Simulation summary

1. TaSi5C6 (space group P3m1, no. 156): MS2 density of states within about 0.4 eV of the Fermi level 0.174 states/eV per atom
2. Ru2CoNiSi8 (space group P2/m, no. 10), external pressure of 3 GPa: GGA-PBE density of states within about 0.4 eV of the Fermi level 0.376 states/eV per atom
3. CdGeAs2 (space group Amm2), +2% biaxial strain in the (001) plane, other dimensions held: r²SCAN density of states within about 0.4 eV of the Fermi level 0.278 states/eV per atom
4. ZrNbCN (space group P4mm, no. 99): LDA density of states within about 0.4 eV of the Fermi level 0.382 states/eV per atom
5. CoAgAl2 (space group P4/mmm, no. 123), ferromagnetically ordered: LDA density of states within about 0.4 eV of the Fermi level 0.434 states/eV per atom, spin polarisation near the Fermi level -0.21 %, largest spin moment on one atom 0.372 μB
6. ordered Hf2.5Zr2.5Pt3 (space group Amm2, no. 38), +1% isotropic strain within the (001) plane: r²SCAN density of states within about 0.4 eV of the Fermi level 0.835 states/eV per atom, energy relative to the unstrained cell 3.160 meV/atom, mean in-plane stress, positive in tension 2.502 GPa
7. ThCr2Si2-type BaCo2As2, AFM stacking of FM (110) layers: LDA density of states within about 0.4 eV of the Fermi level 0.867 states/eV per atom, largest spin moment on one atom 0.282 μB
8. MnCoB (space group Pnma, no. 62), constrained to the MnCoP lattice: GGA-PBEsol density of states within about 0.4 eV of the Fermi level 0.831 states/eV per atom, spin polarisation near the Fermi level -4.78 %, largest spin moment on one atom 3.046 μB
9. CoNi2B3 (space group C2/m), at 3 GPa: LDA density of states within about 0.4 eV of the Fermi level 0.357 states/eV per atom
10. Nb3W3C5 (space group Cm), -0.8% biaxial strain in the (001) plane: GGA-PBE density of states within about 0.4 eV of the Fermi level 0.428 states/eV per atom, energy relative to the unstrained cell 2.394 meV/atom, mean in-plane stress, positive in tension -3.500 GPa
11. Nb4CoP (space group P4/mcc, no. 124): GGA-PBE density of states within about 0.4 eV of the Fermi level 0.918 states/eV per atom
12. HfV3Si8 (space group Amm2, no. 38), uniaxially strained by +1.5% along [001]: GGA-PBEsol density of states within about 0.4 eV of the Fermi level 0.541 states/eV per atom, energy relative to the unstrained cell 0.917 meV/atom, uniaxial stress, positive in tension 1.411 GPa
13. MoFeB (space group Fmmm): GGA-PBE density of states within about 0.4 eV of the Fermi level 0.692 states/eV per atom, largest spin moment on one atom 1.949 μB
14. Zr6NbN7 (space group R-3m), -1.5% biaxial strain in the (0001) plane: GGA-PBEsol density of states within about 0.4 eV of the Fermi level 0.327 states/eV per atom, energy relative to the unstrained cell 7.493 meV/atom, mean in-plane stress, positive in tension -7.114 GPa
15. InBN2 (space group R3, no. 146): LDA density of states within about 0.4 eV of the Fermi level 0.056 states/eV per atom
16. Ga2InN3 (space group P-3m1, no. 164), constrained to the Sc2InN3 lattice: GGA-PBE (remark: doubtful) density of states within about 0.4 eV of the Fermi level 0.095 states/eV per atom
17. L10 CoNi (space group P4/mmm, no. 123): LDA density of states within about 0.4 eV of the Fermi level 1.253 states/eV per atom, spin polarisation near the Fermi level -62.94 %, largest spin moment on one atom 1.626 μB; vs lab value: CoNi (alloy, Fm-3m): ordered moment 1.8 μB (for Co, neutron diffuse scattering)
18. TaNb5N6 (space group C2/m, no. 12): GGA-PBEsol density of states within about 0.4 eV of the Fermi level 0.383 states/eV per atom
19. Ni2HgSe3 (space group P-3m1): GGA-PBE density of states within about 0.4 eV of the Fermi level 0.299 states/eV per atom
20. La2Ru6SiGe3 (space group P-6m2, no. 187): r²SCAN density of states within about 0.4 eV of the Fermi level 0.826 states/eV per atom
21. Ga6SbBi5 (space group Pmm2, no. 25): LDA density of states within about 0.4 eV of the Fermi level 0.101 states/eV per atom
22. TaV2WO8 (space group Cmm2, no. 35): RPBE (remark: not the ground state) density of states within about 0.4 eV of the Fermi level 0.339 states/eV per atom, spin polarisation near the Fermi level 33.42 %, largest spin moment on one atom 1.640 μB
23. Mo3NbS8 (space group P-6m2, no. 187): r2SCAN+rVV10 (remark: doubtful) density of states within about 0.4 eV of the Fermi level 0.181 states/eV per atom
24. Hg4Cr2As3I3 (space group Pm, no. 6), ferromagnetically ordered: SCAN density of states within about 0.4 eV of the Fermi level 0.170 states/eV per atom, spin polarisation near the Fermi level 74.54 %, largest spin moment on one atom 4.013 μB
25. NiRu3Si8 (space group Pm-3m, no. 221), constrained to the Co3NiSi8 lattice: BLYP density of states within about 0.4 eV of the Fermi level 0.391 states/eV per atom
26. ZrTa2C3 (space group C2/m, no. 12), +1.5% isotropic strain within the (001) plane: GGA-PBEsol density of states within about 0.4 eV of the Fermi level 0.301 states/eV per atom, energy relative to the unstrained cell 9.176 meV/atom, mean in-plane stress, positive in tension 8.583 GPa
27. AgBS2 (space group Pmc21, no. 26): rev-vdW-DF2 density of states within about 0.4 eV of the Fermi level 0.137 states/eV per atom
28. MnPt (space group P4/mmm), +2% biaxial strain in the (001) plane: GGA-PBEsol (remark: doubtful: the run may have ended in a false, metastable or unconverged electronic or spin state) density of states within about 0.4 eV of the Fermi level 0.549 states/eV per atom, highest zone-centre vibration of the computed cell 232.0 cm⁻¹, largest spin moment on one atom 3.528 μB, energy relative to the unstrained cell 7.046 meV/atom, mean in-plane stress, positive in tension 4.026 GPa; vs lab value: unstrained MnPt (P4/mmm): ordered moment 4.3 μB (for Mn, atomically ordered)
29. HfZrMo2Si2 (space group Pmc21, no. 26), +1.6% isotropic strain within the (001) plane: MS2 density of states within about 0.4 eV of the Fermi level 0.450 states/eV per atom
30. NbMo3S7Se (space group Pm), +1.5% biaxial strain in the (001) plane: r2SCAN+rVV10 density of states within about 0.4 eV of the Fermi level 0.266 states/eV per atom
31. WCu5 (space group P6322): LAK density of states within about 0.4 eV of the Fermi level 0.584 states/eV per atom
32. ZrTaC2 (space group Pmm2, no. 25): GGA-PBEsol density of states within about 0.4 eV of the Fermi level 0.273 states/eV per atom